Calculated properties

ZrTiO4 (C2/m) / MACE-MPA-0 (machine-learned potential) / volume 14 Å³ per atom
AuGeSb (P2_13, no. 198) / BEEF-vdW / volume 24 Å³ per atom
Ni2GaSnAl (Cm, no. 8) / DFT-PBEsol / volume 15 Å³ per atom
Rh2AgGe (Fm-3m, no. 225) / PBEsol+SOC / volume 14 Å³ per atom
NbS2 (P-6m2) / r2SCAN+D3(BJ) / volume 21 Å³ per atom
Ag6ZnGa (P-6m2, no. 187) / DFT-r2SCAN / volume 17 Å³ per atom
C16H24Cl4CuN2 (C2, no. 5) / rVV10 / volume 11 Å³ per atom; vs measured: volume = 11.23 Å³/atom (293 K, diffraction)
VCo3B2 (P6/mmm, no. 191) / DFT-r2SCAN / volume 9 Å³ per atom